r²SCAN gives Yb2Au2Pb [P4/mbm, No. 127] (remark: metallic, and in good metals electrons carry most of the heat) a bulk over shear modulus of 2.52, a longitudinal sound speed of 2.79 km/s, a transverse sound speed of 1.42 km/s, a mean sound speed of 1.59 km/s, a Debye temperature of 164 K and a minimum lattice thermal conductivity of 0.38 W/(m K).
r²SCAN gives TaFeB3 [Cmcm, No. 63] (remark: metallic, and in good metals electrons carry most of the heat) a bulk over shear modulus of 1.27, a longitudinal sound speed of 7.35 km/s, a transverse sound speed of 4.56 km/s, a mean sound speed of 5.03 km/s, a Debye temperature of 726 K and a minimum lattice thermal conductivity of 2.2 W/(m K).
r²SCAN predicts that Ba7Sr [Fm-3m, No. 225] (remark: metallic, and in good metals electrons carry most of the heat) has a bulk over shear modulus of 2.15, a longitudinal sound speed of 2.03 km/s, a transverse sound speed of 1.09 km/s, a mean sound speed of 1.22 km/s, a Debye temperature of 90 K and a minimum lattice thermal conductivity of 0.14 W/(m K).
r2SCAN+rVV10 gives Ag2In2SiSe6 [Cc, No. 9] a bulk over shear modulus of 2.15, a longitudinal sound speed of 3.26 km/s, a transverse sound speed of 1.75 km/s, a mean sound speed of 1.95 km/s, a Debye temperature of 197 K and a minimum lattice thermal conductivity of 0.43 W/(m K).
r²SCAN predicts that Nb3V3Rh2 [R32, No. 155] (remark: metallic, and in good metals electrons carry most of the heat) has a bulk over shear modulus of 2.24, a longitudinal sound speed of 6.36 km/s, a transverse sound speed of 3.37 km/s, a mean sound speed of 3.76 km/s, a Debye temperature of 452 K and a minimum lattice thermal conductivity of 1.2 W/(m K).
r²SCAN gives SrLa2PtO5 [P4/mbm] a bulk over shear modulus of 3.88, a longitudinal sound speed of 4.56 km/s, a transverse sound speed of 2.00 km/s, a mean sound speed of 2.26 km/s, a Debye temperature of 271 K and a minimum lattice thermal conductivity of 0.77 W/(m K).
r²SCAN gives HfRuPtGa [I-4m2, No. 119] (remark: metallic, and in good metals electrons carry most of the heat) a bulk over shear modulus of 2.50, a longitudinal sound speed of 4.74 km/s, a transverse sound speed of 2.42 km/s, a mean sound speed of 2.71 km/s, a Debye temperature of 323 K and a minimum lattice thermal conductivity of 0.85 W/(m K).
r²SCAN gives CaAgSi [Imm2, No. 44] (remark: metallic, and in good metals electrons carry most of the heat) a bulk over shear modulus of 1.59, a longitudinal sound speed of 5.16 km/s, a transverse sound speed of 3.02 km/s, a mean sound speed of 3.35 km/s, a Debye temperature of 364 K and a minimum lattice thermal conductivity of 0.83 W/(m K).
In experiments on Si (Ia-3), the Debye temperature is 517 K (polycrystal, calorimetric, low-temperature heat capacity). In experiments on Si (cubic, Fd-3m), the longitudinal speed of sound is 9 km/s and the transverse speed of sound is 5.3 km/s. r²SCAN gives BC8 Si (remark: metallic, and in good metals electrons carry most of the heat) a bulk over shear modulus of 1.24, a longitudinal sound speed of 8.66 km/s, a transverse sound speed of 5.40 km/s, a mean sound speed of 5.95 km/s, a Debye temperature of 671 K and a minimum lattice thermal conductivity of 1.6 W/(m K).
r²SCAN predicts that La8InAl7O24 [Pm-3m] has a bulk over shear modulus of 1.57, a longitudinal sound speed of 7.54 km/s, a transverse sound speed of 4.42 km/s, a mean sound speed of 4.90 km/s, a Debye temperature of 651 K and a minimum lattice thermal conductivity of 1.8 W/(m K).
r²SCAN gives Pd5Ge [C2/m, No. 12] (remark: metallic, and in good metals electrons carry most of the heat) a bulk over shear modulus of 3.66, a longitudinal sound speed of 4.56 km/s, a transverse sound speed of 2.04 km/s, a mean sound speed of 2.30 km/s, a Debye temperature of 278 K and a minimum lattice thermal conductivity of 0.79 W/(m K).
r²SCAN predicts that La4NbN5 [I4, No. 79] (remark: metallic, and in good metals electrons carry most of the heat) has a bulk over shear modulus of 1.76, a longitudinal sound speed of 5.50 km/s, a transverse sound speed of 3.12 km/s, a mean sound speed of 3.47 km/s, a Debye temperature of 403 K and a minimum lattice thermal conductivity of 0.99 W/(m K).